Simulation summary

According to DFT (PBE), rocksalt SnSb (remark: without LO-TO splitting) has a highest zone-center phonon frequency of 74 cm⁻¹.
At the DFT (PBEsol) level, Ga2BP3 (P3m1) (remark: without LO-TO splitting) shows a highest zone-center phonon frequency of 718 cm⁻¹.
According to DFT (PBEsol), NbWSi4 (Cmmm) (remark: without LO-TO splitting) has a highest zone-center phonon frequency of 400 cm⁻¹.
At the DFT (PBEsol) level, SrCdSi (P-6m2) (remark: without LO-TO splitting) shows a highest zone-center phonon frequency of 279 cm⁻¹.
At the DFT (PBEsol) level, Zn2SeTe (P-4m2) (remark: without LO-TO splitting) shows a highest zone-center phonon frequency of 195 cm⁻¹.
According to DFT (PBEsol), cubic CsCdCl3 (Pm-3m) (at 1 GPa) (remark: without LO-TO splitting) has a highest zone-center phonon frequency of 253 cm⁻¹.
At the MACE-MPA-0+D3(BJ) (machine-learned potential) level, ZnCSe3 (R-3c) (remark: without LO-TO splitting) shows a highest zone-center phonon frequency of 680 cm⁻¹.
At the PET-OMAD-S (machine-learned potential) level, CaF2-type NiSi2 (remark: without LO-TO splitting) shows a highest zone-center phonon frequency of 316 cm⁻¹.
Experimentally, SnO2 (P42/mnm) has a highest zone-centre phonon of 779.2 cm⁻¹ (rutile, powder, Raman). At the PBEsol+D3 level, rutile SnO2 (P42/mnm) (remark: without LO-TO splitting) shows a highest zone-center phonon frequency of 732 cm⁻¹.
According to DFT (PBEsol), T2-MgAl2C2 (-2% uniaxial strain along [11-20]) (remark: without LO-TO splitting) has a highest zone-center phonon frequency of 670 cm⁻¹.
According to DFT (PBEsol), Ti (P6/mmm) (at 12 GPa) (remark: without LO-TO splitting) has a highest zone-center phonon frequency of 243 cm⁻¹.
Experimentally, unstrained CuGaO2 (rhombohedral delafossite, R-3m) has a highest zone-centre phonon of 729 cm⁻¹ (Raman spectroscopy). According to DFT (PBEsol), delafossite CuGaO2 (R-3m) (+1.2% uniaxial strain along [0001]) (remark: without LO-TO splitting) has a highest zone-center phonon frequency of 687 cm⁻¹.
According to EAM (force field), CoCuAl3 (P3m1) (remark: without LO-TO splitting) has a highest zone-center phonon frequency of 320 cm⁻¹.
At the DFT (PBEsol) level, SrZn2As2 (P-3m1) (remark: without LO-TO splitting) shows a highest zone-center phonon frequency of 197 cm⁻¹.
According to DFT (PBEsol), TiNi2Al (Fm-3m) (remark: without LO-TO splitting) has a highest zone-center phonon frequency of 328 cm⁻¹.
Measurements on LuPO4 (I41/amd) find a highest zone-centre phonon of 1069 cm⁻¹ (single crystal, polarized micro-Raman at room temperature). At the DFT (PBEsol) level, zircon-type LuPO4 (I41/amd) (remark: without LO-TO splitting) shows a highest zone-center phonon frequency of 1041 cm⁻¹.
According to PET-MAD-S 1.6 (machine-learned potential), Nb2TaCN2 (P3m1) (remark: without LO-TO splitting) has a highest zone-center phonon frequency of 716 cm⁻¹.
According to revPBE+D3(BJ), ZnSiN2 (R3m) (remark: without LO-TO splitting) has a highest zone-center phonon frequency of 1030 cm⁻¹.
According to DFT (PBEsol), SrMg2Sb2 (P-3m1) (remark: without LO-TO splitting) has a highest zone-center phonon frequency of 238 cm⁻¹.
According to DFT (PBEsol), LaI3 (P63/m) (remark: without LO-TO splitting) has a highest zone-center phonon frequency of 122 cm⁻¹.
At the PET-OMAD-S (machine-learned potential) level, NaScS2 (R-3m) (remark: without LO-TO splitting) shows a highest zone-center phonon frequency of 338 cm⁻¹.
Experimentally, unstrained Si (4-layer polytype, P63/mmc) has a highest zone-centre phonon of 516 cm⁻¹ (powder, Raman at room temperature). At the WC level, hexagonal diamond Si (P63/mmc) (+2.25% shear strain between [1-100] and [11-20]) (remark: without LO-TO splitting) shows a highest zone-center phonon frequency of 512 cm⁻¹.
According to DFT (PBEsol), HfZrC2 (R-3m) (remark: without LO-TO splitting) has a highest zone-center phonon frequency of 680 cm⁻¹.
At the DFT (PBEsol) level, rock-salt ScSb (Fm-3m) (+1% biaxial strain in the (110) plane) (remark: without LO-TO splitting) shows a highest zone-center phonon frequency of 222 cm⁻¹.